Computed values

1. L12-ordered Fe3Pt: MEAM (force field) atomic volume 12.6 A^3/atom [measured: volume 12.97 Å³/atom (diffraction)]
2. In5GaTe6, nanosheet: LAK ionization potential 5.57 eV
3. (100)-oriented Sr4As2O surface (space group I4/mmm, tetragonal), 12.2 Å film: DFT (r2SCAN) ionization potential 2.67 eV
4. WMoSi4 (space group C2/m), (100) surface, 7.8 Å film: DFT (PBE) (remark: doubtful: it includes the strain energy of another functional's geometry) surface energy σ 2.50 J/m^2
5. Y2O3 (yttrium oxide) (space group R-3c, rhombohedral), (0001) face, 7.6 Å film: PW91 (remark: doubtful: it includes the strain energy of another functional's geometry) surface energy σ 1.34 J/m^2 [measured: Y2O3 (cubic, Ia-3): mean surface energy 1.66 J/m² (surface enthalpy)]
6. GaS (gallium(II) sulfide) (space group R-3m, rhombohedral), nanosheet, 2 layers: r²SCAN+rVV10 ionization potential 6.19 eV [measured: GaS (P63/mmc): ionisation energy 6.5 eV]
7. (010)-oriented MgCdZnO3 surface (space group Cm, monoclinic), 8.3 Å film: r²SCAN+D3(BJ) E_vac − E_CBM 4.08 eV
8. (10-10)-oriented MnFeTe2 surface (space group P-3m1, trigonal), 3.5 Å film: DFT (PBEsol) magnetic moment 1.54 μB/atom
9. CdZn5 (space group P-6m2), neutral Cd vacancy, 24-atom cell, Cd-rich: DFT (PBE) defect formation enthalpy ΔHf -0.23 eV
10. Cu2GeTe3 (copper germanium telluride) (space group Imm2, orthorhombic), (100) face, 4.3 Å film: rev-vdW-DF2 computed energy gap 0.47 eV
11. SnTe (tin telluride) (space group R-3m, rhombohedral), neutral antisite Sn on the Te sublattice (Sn(Te)), under +0.75% of biaxial strain in the (0001) plane, 32-atom cell, Te-rich: DFT (PBEsol) defect formation enthalpy ΔHf 1.79 eV
12. LuAsS4 (space group I4_1/amd, tetragonal): DFT (PBEsol) ΔEf -0.78 eV atom⁻¹
13. Y3Ni2PdAl3 (space group P-6, hexagonal): r²SCAN+rVV10 ΔEf -0.72 eV atom⁻¹
14. (110)-oriented rocksalt lanthanum monoselenide surface (space group Fm-3m, cubic), 10.6 Å film: DFT (r2SCAN) surface energy σ 0.98 J/m^2
15. (001)-oriented Hg2P3Cl surface (space group C2/c, monoclinic), 7.5 Å film: PBE+D3 E_vac − E_CBM 5.22 eV
16. (001)-oriented GaAlS3 surface (space group C2/m, monoclinic), 13.5 Å film: PET-OMAD-S (machine-learned potential) surface energy σ 0.68 J/m^2
17. CdIn2Se4 (cadmium indium selenide) (space group P-42m, tetragonal): MACE-MPA-0 (machine-learned potential) ΔEf -0.59 eV atom⁻¹
18. Mg2Cd3ZnTe6 (space group C222, orthorhombic), Sb substitutional on Te (Sb(Te)) (next to 2 Cd, 1 Mg and 1 Zn), 16.7% Sb: DFT (PBE) unit cell dimension a 6.383 Å, b-axis lattice constant 20.15 Å, c 6.414 Å, average distance from the dopant site to its 4 nearest neighbors 2.780 Å, relative variation of the volume per atom -0.230 %
19. WMoC (space group Pnc2, orthorhombic): DFT (PBEsol) density of states N(E) averaged over approximately EF ± 0.4 eV 0.521 states/eV per atom
20. marcasite FeTe2 (space group Pnnm), (010) surface, 6.1 Å film: DFT (LDA) (remark: doubtful) surface energy σ 1.17 J/m^2
21. InTe (indium monotelluride) (space group I4/mcm, tetragonal), (101) face, 8.1 Å film: DFT (PBE) ionization potential 4.22 eV
22. (001)-oriented TiNiSi2 surface (space group Pmmn, orthorhombic), 9.7 Å film: DFT (PBEsol) mean nearest-neighbor separation 2.355 Å, film thickness measured between the outermost atomic centers 7.808 Å, minimum interatomic distance 2.282 Å
23. ZrSiGeO6 (space group P2): DFT (PBEsol) mean interatomic distance between silicon and its 4 nearest neighbouring atoms 1.625 Å, mean interatomic distance between germanium and its 4 nearest neighbouring atoms 1.739 Å
24. (11-20)-oriented 4H-zinc sulfide surface, 5.7 Å film: HSE06@PBE ionization potential 6.98 eV [measured: ZnS (phase not stated): ionisation energy 7.5 eV (photothreshold)]